First-principles data

Within DFT (r2SCAN), CaMgCuS3 (P-6) is found to have a calculated electronic band gap of 0.00 eV.
Within DFT-PBE, Ta3B2Si (P-3m1) (+2.4% uniaxial strain along [0001]) is found to have a calculated electronic band gap of 0.00 eV.
Within DFT (r2SCAN), ScInGa2O6 (R3) is found to have a calculated electronic band gap of 3.51 eV.
Cu3Co3RuNb (P-4m2) was studied in BLYP, where its calculated electronic band gap equals 0.00 eV.
W2Se3S (Cm) ((100)-plane biaxial strain: +3%, cell clamped out of plane) was studied in GFN1-xTB (tight binding), where its calculated electronic band gap equals 1.18 eV.
Within DFT-PBEsol, Cd4SSe2Te (Pm) ((010)-plane biaxial strain: +2.25%, cell clamped out of plane) is found to have a calculated electronic band gap of 0.19 eV.
Within LDA (VWN), L10 iron platinum ((001)-plane biaxial strain: +1.5%, cell clamped out of plane) is found to have a calculated electronic band gap of 0.00 eV.
Within WC, Li2O (Fm-3m) (at 16 GPa) is found to have a calculated electronic band gap of 5.43 eV. In the lab, Li2O (Fm-3m) at ambient pressure shows a band gap of 8.0 eV (single crystal).
Within GW (G0W0 from PBE), WSSe (P-3m1) (remark: doubtful) is found to have a calculated electronic band gap of 1.09 eV. Measurements on WSSe (P3m1) find an optical gap of 1.89 eV (film, 1 layer, 4 K, reflectance contrast and photoluminescence).
Within PBE+U, TiFe2PbO6 (R3) (biaxially strained by +1% in the (0001) plane) is found to have a calculated electronic band gap of 1.57 eV.
Within DFT (r2SCAN), Al2Ga2CdMgO8 (Imm2) ([100] axis strained uniaxially by +2%) is found to have a calculated electronic band gap of 3.40 eV.
Within DFT (LDA), Fe4N (tetrairon nitride) (Pm-3m) is found to have a calculated electronic band gap of 0.00 eV.
NiAs-type titanium(II) sulfide ([0001] axis strained uniaxially by -0.5%) was studied in DFT-PBE, where its calculated electronic band gap equals 0.00 eV.
Within DFT (LDA), hexagonal rhenium diboride (P63/mmc) ([1-100] axis strained uniaxially by -1%) is found to have a calculated electronic band gap of 0.00 eV.
Within WC, Pt10GaAlP2 (Pmmm) (-1.5% uniaxial strain along [100]) is found to have a calculated electronic band gap of 0.00 eV.
ZnSnO3 (zinc metastannate) (R3c) (biaxially strained by -1.2% in the (0001) plane) was studied in rev-vdW-DF2, where its calculated electronic band gap equals 1.02 eV. As measured, unstrained ZnSnO3 (R3c) has a band gap of 3.4 eV.
Within DFT-PBE, In3AsSb2 (Cm) (Cm configuration) is found to have a calculated electronic band gap of 0.00 eV.
FeAs4 (C2/c) was studied in PBE0 (remark: doubtful: the step to a band edge, which was taken from another method's bands, may not hold here), where its calculated electronic band gap equals 2.34 eV.
Within DFT (LDA), Zn6AlBi (R-3m) is found to have a calculated electronic band gap of 0.00 eV.
Within DFT (LDA), InGaO3 (R32) is found to have a calculated electronic band gap of 1.83 eV. When InGaO3 (β-Ga2O3 type, C2/m) is measured, the band gap is 3.3 eV (approximate).
Within DFT-PBEsol, IrPtNi2Si4 (Pm) (-1.2% biaxial strain in the (100) plane) is found to have a calculated electronic band gap of 0.00 eV.
Within DFT (r2SCAN), Si9C (Cm) (using the Ge9C cell parameters) (remark: doubtful: the gap is so narrow that the bands may be crossed or inverted) is found to have a calculated electronic band gap of 0.13 eV.
Within DFT (r2SCAN), PdMoGe (P-62m) is found to have a calculated electronic band gap of 0.00 eV.
GeSi5 (P-3m1) was studied in hybrid DFT (HSE06), where its calculated electronic band gap equals 0.93 eV.
A 2D sheet of ZnHgCl4 (using the HgZnBr4 cell parameters) was studied in LAK, where its calculated electronic band gap equals 3.20 eV.
MgCr2Se4 (Fd-3m) was studied in DFT-PBE, where its calculated electronic band gap equals 0.82 eV.
SnSiO4 (C2) (pressurized to 4 GPa) was studied in hybrid DFT (HSE06), where its calculated electronic band gap equals 4.66 eV.
Within PBE0@PBE, cubic CaZrO3 (Pm-3m) (at 6 GPa) is found to have a calculated electronic band gap of 6.01 eV.
Within HSE06@PBE, PtZrS4 (P2/m) (shear strain of +2.25% between the [010] and [001] directions) is found to have a calculated electronic band gap of 1.14 eV.
Ge5Si7 (P3m1) ([1-100] axis strained uniaxially by +1%) was studied in DFT-PBE (remark: doubtful: the gap is so narrow that the bands may be crossed or inverted), where its calculated electronic band gap equals 0.12 eV.
NaBaZrBiO6 (F-43m) (+2.4% biaxial strain in the (001) plane, other dimensions held) was studied in HSE06@PBE, where its calculated electronic band gap equals 2.33 eV.
Within DFT-PBEsol, In3ClBr2 (P-6m2) is found to have a calculated electronic band gap of 0.86 eV.